Calculated properties

Formula  Symmetry  System  Theory  Remark  Result  experiment
B1 HfC  -  -  LDA  -  average DOS within approximately ±0.2 eV of the Fermi level 0.143 states/eV per atom; VRH shear modulus G 200.8 GPa; Young's modulus E in the Hill approximation 482.0 GPa; second-order elastic constant C11 584.1 GPa; second-order elastic constant C12 109.9 GPa; second-order elastic constant C44 179.7 GPa  shear modulus 182 GPa (NaCl type, 298 K, sample density 11.94 g/cm3, not fully dense), Young's modulus 410 GPa (ceramic), C11 500 GPa, C12 114 GPa (B1 NaCl, 298 K), C44 180 GPa (B1 NaCl, 298 K)
Co7 V3  C2/m, No. 12  biaxially strained by +1% in the (100) plane  r2SCAN  -  average DOS within approximately ±0.2 eV of the Fermi level 0.884 states/eV per atom; strain energy Es 3.215 meV atom⁻¹; half-trace of the in-plane stress tensor (compression negative) 4.710 GPa  -
Cu5 Ge1  R32, No. 155  +1.5% uniaxial deformation along [11-20]  MS2  -  average DOS within approximately ±0.2 eV of the Fermi level 0.281 states/eV per atom  -
cubic double perovskite Sr2FeMoO6  -  -  r²SCAN+rVV10  -  average DOS within approximately ±0.2 eV of the Fermi level 0.163 states/eV per atom; DOS spin polarization near EF -100 %; largest on-site spin moment 3.911 Bohr magnetons  -
Co1 Ni5 Si3  I-4m2, No. 119  keeping the CoPt5Si3 lattice  PBEsol  -  average DOS within approximately ±0.2 eV of the Fermi level 0.612 states/eV per atom; VRH shear modulus G 33.07 GPa; Young's modulus E in the Hill approximation 84.93 GPa; second-order elastic constant C11 118.6 GPa; second-order elastic constant C12 31.26 GPa; second-order elastic constant C13 48.33 GPa  -
Bi1 Lu1 Y1  P4/nmm, No. 129  -  PBEsol  -  average DOS within approximately ±0.2 eV of the Fermi level 0.771 states/eV per atom  -
Pd1 Pu1  Pnma, No. 62  -  PBEsol  -  average DOS within approximately ±0.2 eV of the Fermi level 3.953 states/eV per atom; DOS spin polarization near EF 87.02 %; VRH shear modulus G 17.42 GPa; Young's modulus E in the Hill approximation 49.03 GPa; largest on-site spin moment 4.940 Bohr magnetons; Hill-averaged Poisson ratio 0.407  -
Nb6InGa  Pm-3  -  optB88-vdW  doubtful: the cell's symmetry or starting geometry may have kept it from a lower structure  average DOS within approximately ±0.2 eV of the Fermi level 1.460 states/eV per atom  -
Rb2NaFeH6  P-3m1  -  PBEsol  -  average DOS within approximately ±0.2 eV of the Fermi level 0.693 states/eV per atom; DOS spin polarization near EF -100 %  -
As2 Hf1 Pb2 Zr3  P3m1, No. 156  -  optB86b-vdW  -  average DOS within approximately ±0.2 eV of the Fermi level 0.768 states/eV per atom  -
C1 Ga1 N1 Nb1  P-6m2, No. 187  keeping the ScNbCN lattice  r2SCAN  -  average DOS within approximately ±0.2 eV of the Fermi level 0.542 states/eV per atom  -
Y3O2  R-3m  -  LDA  doubtful: the average over energy may be far from the value at the Fermi level itself, and can even change the other way  average DOS within approximately ±0.2 eV of the Fermi level 0.810 states/eV per atom  -